Simulation summary

Formula, Space group, System, expt., Functional, Remark, V/N [Å³/atom]
KRhGeS₄, Imma, -, -, MACE-MPA-0 (machine-learned potential), -, 22.0
K₂ScInO₄, P6̄m2, (0001) in-plane biaxial strain of -1%, -, PET-OMat-S (machine-learned potential), -, 14.3
Cd₃SnPbSe₅, R3m, -, -, r2SCAN, -, 25.1
LiYbTe₂, R3̄m, -, -, PBEsol, -, 26.7
CuAsN₂, Fdd2, I4̄2d ordering, -, r2SCAN, -, 11.1
Ba₄PbSeI₂, P2/m, -, -, LAK, -, 46.1
yttrium oxytungstate, C2/m, -, Y2WO6 (P212121): volume = 12.98 Å³/atom (diffraction), PBEsol, -, 12.9
Y₃Pd₂In₃, P6̄2m, (0001) in-plane biaxial strain of -1.6%, -, rMS-RPBEl, -, 23.3
Pd₃Ni₁₃, P6̄m2, under an applied pressure of 10 GPa, -, MEAM (force field), -, 11.3
Sc₃IrZn₂, P4/mmm, -, -, r2SCAN, -, 17.9
Ta2W3Ni, C2, at 8 GPa, -, HSEsol, -, 15.2
C₂₆H₁₂Br₄FeO₂S₁₂, C2/c, (001) in-plane biaxial strain of -1%, "unstrained C26H12Br4FeO2S12 (C2/c): volume = 15.47 Å³/atom (296 K, diffraction)", r2SCAN+D3(BJ), -, 14.9
SnGeSeTe, Pmmm, at 4 GPa, -, r2SCAN, -, 25.5
RuGe, Pnma, -, -, PBEsol, -, 14.5
Cr₃Al₄In₄, Cm, -, -, r2SCAN, not the ground state, 18.1
Ta₅W₃N₆, C2/m, -, -, HSE06, -, 11.3
Sr2LuFeO6, Fm-3m, -1% biaxial strain in the (001) plane, -, PBEsol, not the ground state, 12.4
SnMoS₂Se₂, Pm, under an applied pressure of 2 GPa, -, rVV10, -, 22.4
BeCuGaSe₃, Cc, -, -, MACE-MPA-0 (machine-learned potential), -, 20.8
BeZnGe₂N₄, Ama2, -, -, HSE06, -, 10.3
Hf₂Nb₃WN₆, Amm2, -, -, HSE06, -, 10.7
δ-AuSn, P6₃/mmc, [0001] axis strained uniaxially by +0.75%, unstrained AuSn (P63/mmc): volume = 22.35 Å³/atom (diffraction), AM05, -, 22.9
Ta₂Ti₃C₂N₃, P3m1, -, -, MACE-MPA-0 (machine-learned potential), -, 10.7
La₂Mn₂Al₂C, C2/m, -, -, r2SCAN, -, 20.9